DFT results

| crystal | space group | method | formation energy per atom [eV atom⁻¹] | expt. |
|---|---|---|---|---|
| barium tungstate | Cmcm | DFT (r2SCAN) | -2.77 | BaWO4 (I41/a): formation enthalpy = -402 kcal/mol (298 K) |
| In5Mg | C2/m | DFT (r2SCAN) | -0.04 | - |
| CuS3Sb | R-3 | r2SCAN+rVV10 | -0.25 | - |
| O13Sb6 | Imm2 | DFT (r2SCAN) | -1.41 | O13Sb6 (Fd-3m): formation enthalpy = -2806.8 kJ/mol (298 K) |
| Pd3Cu2Sn | Cmmm | DFT (r2SCAN) | -0.29 | - |
| ordered Rb2Se0.5S0.5 | R-3m | r2SCAN+rVV10 | -1.24 | - |
| MgAu4 | Imma | DFT (r2SCAN) | -0.30 | - |
| O7Rh2Sr3 | I4/mmm | DFT (r2SCAN) | -2.03 | - |
| YSc8 | I4/mmm | DFT (r2SCAN) | 0.09 | - |
| PdAu2Bi | Pmmn | DFT (r2SCAN) | -0.09 | - |
| C14H18Cu2N2O14 | P-1 | r2SCAN+rVV10 | -0.66 | - |
| CuNaO8Pu2 | P-1 | DFT (r2SCAN) | -2.11 | - |
| AlGe3Tb2 | Pnma | DFT (r2SCAN) | -0.73 | - |
| C14H12MnN2O6 | P2_1/c | r2SCAN+rVV10 | -0.41 | - |
| GaI6Na2Y | R3 | r2SCAN+rVV10 | -1.27 | - |
| Ba6InSi2 | Immm | DFT (r2SCAN) | -0.40 | - |
| BIr3Mg3Ni2 | P-62m | DFT (r2SCAN) | -0.30 | - |
| Bi4Po3Se3 | Cm | r2SCAN+rVV10 | -0.32 | - |
| GaPt3 | I4/mcm | DFT (r2SCAN) | -0.48 | GaPt3 (Pm-3m): formation enthalpy = -165 kJ/mol (powder, direct synthesis calorimetry at 1373 K) |
| In3Y2Zn2 | Cmcm | DFT (r2SCAN) | -0.46 | - |
| La2S4Zn | Pnma | r2SCAN+rVV10 | -2.00 | - |
| CeCrZrO6 | P42nm | r2SCAN+U | -3.03 | - |
| Rb2MnF6 | P63mc | r2SCAN+U | -2.94 | - |
| Ba4CaNb3O12 | Im-3m | DFT (r2SCAN) | -3.18 | - |